First-principles data

We ran HSE on Ac₂Zr₂O₇ (space group Fd3̄m, no. 227) and found that its calculated band gap is 5.74 eV.
When K₂BaNpTe₄ (space group P2/m, no. 10) is calculated with HSE, the calculated band gap is 1.01 eV.
When baddeleyite-type NbON (space group P2₁/c, no. 14) is calculated with r²SCAN, the calculated band gap is 1.99 eV. Experimentally, NbON (P21/c) has a band gap of 2.1 eV (film).
When IrSe₂Br₁₂ (space group C2/m, no. 12) is calculated with r²SCAN+rVV10, the calculated band gap is 0.08 eV.
When Mg2TaN3 (space group Cmc21) is calculated with HSE, the calculated band gap is 4.17 eV.
When MgGaSb (space group Pnma, no. 62) is calculated with HSE, the calculated band gap is 0.00 eV.
When LiMo₄O₆(PO₄)₄ (space group P1̄, no. 2) is calculated with r²SCAN+U, the calculated band gap is 1.16 eV.
When C₁₇H₈Fe₂O₅ (space group P1̄, no. 2) is calculated with HSE, the calculated band gap is 2.94 eV.
When Ag₄CuSn₃Se₈ (space group C2/m, no. 12) is calculated with r²SCAN, the calculated band gap is 0.00 eV.
When Hf₂PdPt₃ (space group Pmc2₁, no. 26) is calculated with r²SCAN, the calculated band gap is 0.00 eV.
We ran HSE on C₁₁H₁₆O₃ (space group C222₁, no. 20) and found that its calculated band gap is 7.66 eV.
When PbHgCl₄ (space group C2/c, no. 15) is calculated with HSE, the calculated band gap is 3.85 eV.